Simulation summary

Compound	Symmetry	System	Method	Remark	Result	experimental value
orthorhombic SnGeSi$_{2}$O$_{8}$	Cmm2, no. 35	-	PBE	-	hole mass (harmonic mean over directions) 1.513 m_e	-
HgBa2Ca2Mn3O8	P4/mmm	on the lattice of HgBa2Ca2Cu3O8	PBEsol	-	magnetic moment 0.66 μB/atom	-
hexagonal TiSnO$_{4}$	P6$_{3}$mc, no. 186	-	SCAN	doubtful: it includes the strain energy of another functional's geometry	formation energy -2.31 eV/atom	-
Pb2STe	Pmm2	-3% biaxial strain in the (100) plane	PBE	-	electron effective mass 0.19 m_e	-
trigonal WMoC	P3m1, no. 156	-	revTPSS	-	density of states within about 0.2 eV of the Fermi level 0.461 states/eV per atom; mean Fermi velocity 6.630 10⁵ m/s	-
bismuthinite (bismuth sulfide)	Pnma, no. 62	-	RPBE	-	hole mass (harmonic mean over directions) 1.421 m_e	-
PbSiGe2	Ima2	Ima2 order	PBE	doubtful: it includes the strain energy of another functional's geometry	energy relative to the P-4m2 order 9.360 meV/atom	-
monoclinic TiSnTe$_{4}$	P2/m, no. 10	-	rev-vdW-DF2	-	volume 29.9 Å³/atom	-
rhombohedral TlInP$_{2}$	R3m, no. 160	+2% (11-20) biaxial strain	PBE	-	energy relative to the unstrained cell 7.077 meV/atom; mean in-plane stress, positive in tension 2.028 GPa	-
tetragonal Ni$_{2}$MnGa	I4/mmm, no. 139	ε_[100] = -1.5%, uniaxial	PBEsol	-	density of states within about 0.2 eV of the Fermi level 0.426 states/eV per atom; mean Fermi velocity 4.491 10⁵ m/s; spin polarisation near the Fermi level 13.38 %; largest spin moment on one atom 3.107 μB; energy relative to the unstrained cell 1.071 meV/atom; uniaxial stress, positive in tension -1.907 GPa	unstrained Ni2MnGa (L2_1, Fm-3m): ordered moment = 2.74 μB (for Mn, extrapolated to 0 K, polarised neutron scattering)
orthorhombic Hf$_{2}$ZrTiO$_{8}$	Pmm2, no. 25	at 15 gigapascals	PBE	-	computed band gap 2.36 eV	-
trigonal SrZn$_{2}$Sb$_{2}$	P-3m1, no. 164	ε_[11-20] = +3%, uniaxial	r2SCAN	-	volume 27.7 Å³/atom	unstrained SrZn2Sb2 (P-3m1): volume = 27.06 Å³/atom (diffraction)
trigonal tellurium	-	uniaxial [1-100] strain of +2.25%, laterally clamped	PBEsol	-	mean distance to the nearest neighbour 2.902 Å; shortest distance from Te to its first shell of neighbours 2.899 Å; longest distance from Te to its first shell of neighbours 2.907 Å	-
D022 VAl3	I4/mmm	-	PET-OMat-S (machine-learned potential)	-	volume 14.7 Å³/atom	-
tetragonal MnFeCo$_{3}$Ni$_{3}$	P4mm, no. 99	ε_[110] = +2%, uniaxial	PBEsol	-	density of states within about 0.2 eV of the Fermi level 1.177 states/eV per atom; spin polarisation near the Fermi level -4.00 %; largest spin moment on one atom 2.649 μB; energy relative to the unstrained cell 3.350 meV/atom; uniaxial stress, positive in tension 5.154 GPa	-
anti-rutile dititanium nitride	-	-	PBEsol	-	elastic constant C33 459.5 GPa; elastic constant C44 149.3 GPa; Poisson's ratio (Hill average) 0.258; longitudinal speed of sound in a polycrystal 8.777 km/s; transverse speed of sound in a polycrystal 5.015 km/s; elastic Debye temperature 724.1 K	-